| Formula | Symmetry | System | Method | Volume per atom [Å3/atom] | expt. |
|---|---|---|---|---|---|
| gamma-Bi2Sn2O7 | - | at p = 4.5 GPa | SevenNet-0 (machine-learned potential) | 13.7 | - |
| Ga2Al2N3As | Cm | +1% isotropic strain within the (010) plane | LDA | 13.2 | - |
| Ni4SiGeO8 | F-43m | -4.5% isotropic strain within the (001) plane | CHGNet 0.3.0 (machine-learned potential) | 9.6 | - |
| Bi2Al4O9 | Pbam | +2% isotropic strain within the (001) plane | PBE | 12.8 | unstrained Bi2Al4O9 (Pbam): volume 11.91 Å³/atom (diffraction) |
| CaCoNiP2 | I-4m2 | - | CHGNet 0.3.0 (machine-learned potential) | 14.1 | - |
| In2Ga2SSe3 | P3m1 | +2% isotropic strain within the (0001) plane | PBE+D4 | 26.6 | - |
| pyrite-type ZnSe2 | - | - | PBEsol | 20.3 | - |
| YNbO4 | P21/c | +2.4% uniaxial strain along [001] | PBE | 13.4 | unstrained YNbO4 (C2/c): volume 12.22 Å³/atom (diffraction) |
| Li2AuSb | F-43m | - | PBEsol | 17.2 | volume 16.71 Å³/atom (diffraction) |
| DyFeB4 | Pbam | - | PBE | 9.4 | - |
| GeSi5C5Sn | Pm | - | PBE+D3(BJ) | 12.4 | - |
| cubic ZrC | - | +1.5% [001] uniaxial strain | PET-MAD-S 1.6 (machine-learned potential) | 13.3 | unstrained ZrC (Fm-3m): volume 12.98 Å³/atom (298 K, diffraction) |
| BaCaMoWO8 | I-4 | - | PET-OMAD-S (machine-learned potential) | 14.7 | - |
| In2GaSbAs2 | Imm2 | - | PBE | 29.5 | - |
| TiPtZn2 | Fm-3m | - | MACE-MPA-0 (machine-learned potential) | 14.7 | - |
| rock-salt ScP | Fm-3m | - | PET-OMat-S (machine-learned potential) | 18.8 | volume 18.74 Å³/atom (diffraction) |
| TaNbP2 | Imm2 | -1% [100] uniaxial strain | r²SCAN | 15.8 | - |
| t-ZrO2 | - | at p = 7.5 GPa | PBE | 11.0 | ZrO2 (P42/nmc) at ambient pressure: volume 11.16 Å³/atom (diffraction) |
| CuPt2FeO4 | C2/m | +3% isotropic strain within the (010) plane | PET-OMat-S (machine-learned potential) | 12.0 | - |
| ZnTe | - | +2.4% isotropic strain within the (001) plane | Stillinger-Weber (force field) | 29.0 | unstrained ZnTe (F-43m): volume 28.08 Å³/atom (diffraction) |
| Sr2CaTi2O7 | I4mm | - | rigid-ion Morse (force field) | 12.7 | - |
| ZrTiC | R3m | - | PBE | 15.2 | - |
| ScAl3C3 | P6_3/mmc | - | CHGNet 0.3.0 (machine-learned potential) | 11.7 | volume 11.68 Å³/atom (diffraction) |
| 14H-SiC | P3m1 | - | PBE | 10.5 | volume 10.35 Å³/atom (diffraction) |
| eta-Zr4Ru2N | - | - | PBEsol | 16.5 | - |
| Li2AuAgSn2 | P-6m2 | +1% isotropic strain within the (0001) plane | PET-OMAD-S (machine-learned potential) | 19.3 | - |
| BaCa2Bi2 | P-3m1 | - | LDA | 38.1 | - |
| Ga2NP | P3m1 | - | PBEsol | 15.5 | - |
| SnGeSb4Te8 | R-3m | at p = 1.5 GPa | rev-vdW-DF2 | 30.7 | - |
| HfSnS2Se2 | P3m1 | - | SevenNet-l3i5+D3(BJ) (machine-learned potential) | 23.6 | - |
| SrLiSn | P6_3/mmc | - | PBEsol | 27.4 | - |
| Ba2LaSbO6 | R-3 | - | PBEsol | 15.9 | - |